Relaxed structures from a DFT study of Pb on Si's site in Si3N4 (P63/m)

They can include metastable forms and reference structures, such as a clean host or a free molecule. Learned potentials proposed many of the starting structures, and made any amorphous part.

A periodic cell (N48PbSi35, charge -1, atomic moments summing to 0.7 μB), relaxed in r2SCAN with forces of up to 0.17 eV/Å left:
84
Lattice="3.8028 -6.5866 5.8122 -7.6055 0 5.8122 -3.8028 -6.5866 -5.8122" pbc="T T T"
N -2.791 -8.744 -2.172
N -2.377 -4.566 -2.185
N -6.321 -6.47 -2.114
Si -4.012 -3.967 -2.072
N -1.228 -11.117 -1.134
Si -3.579 -9.288 -0.724
N -5.164 -8.571 -0.713
N -8.981 -6.813 -0.749
N -1.481 -6.74 -0.741
Si -6.179 -5.457 -0.714
Si -1.569 -5.022 -0.725
N -1.374 -1.951 -0.745
N -4.751 -4.489 -0.613
Pb -0.33 -10.53 0.725
N -7.591 -8.777 0.705
N -2.752 -8.775 0.729
Si -6.002 -8.109 0.734
Si -8.966 -7.721 0.727
Si -1.41 -7.633 0.736
N -2.363 -4.555 0.747
N -3.789 -2.201 0.73
Si -2.201 -1.51 0.721
N 0.048 -8.428 0.753
N -6.191 -6.394 0.751
Si -3.967 -3.921 0.776
N -3.859 -10.991 2.149
Si -5.432 -11.665 2.164
Si -3.588 -9.283 2.183
N -5.175 -8.566 2.187
N -8.967 -6.81 2.208
N -1.505 -6.745 2.212
Si -6.176 -5.449 2.196
Si 1.416 -5.407 2.171
Si -9.1 -5.079 2.2
Si -1.562 -5.03 2.203
N -7.518 -4.39 2.248
N -4.771 -4.448 2.195
N 0.031 -4.37 2.195
Si -7.37 -2.678 2.185
Si 0.227 -2.653 2.182
N -1.364 -1.959 2.18
Si -2.532 -12.086 2.255
N -1.213 -11.139 2.578
Si -7.815 -10.514 3.534
N 1.255 -6.461 3.548
N -6.217 -11.207 3.629
N -2.792 -8.751 3.626
N -0.027 -8.835 3.642
Si 1.562 -8.154 3.593
Si -1.384 -7.75 3.622
N -6.176 -6.392 3.649
N -2.408 -4.581 3.644
Si -3.995 -3.916 3.62
N -6.57 -2.161 3.633
N -3.797 -2.224 3.597
Si -2.213 -1.561 3.649
Si -5.156 -1.165 3.623
N -7.599 -8.796 3.66
Si -6.003 -8.119 3.654
Si -8.982 -7.745 3.656
N -3.718 -10.979 5.018
Si 1.274 -5.5 5
N -4.816 -4.37 5.038
Si -5.302 -11.673 5.06
Si -3.571 -9.268 5.079
N -5.146 -8.554 5.094
N -1.409 -6.804 5.084
Si -6.193 -5.4 5.073
Si -1.617 -5.08 5.09
N -7.578 -4.368 5.1
N -0.051 -4.406 5.099
Si -7.385 -2.646 5.082
N -5.935 -11.252 6.536
N -2.763 -8.78 6.537
Si -5.953 -8.01 6.536
Si -1.371 -7.756 6.532
N 1.386 -6.373 6.533
N -6.056 -6.293 6.517
N -2.461 -4.644 6.522
Si -4.013 -3.898 6.48
N -6.584 -2.139 6.538
N -4.806 -4.378 7.899
N -5.142 -8.551 7.98
N -1.402 -6.801 7.979
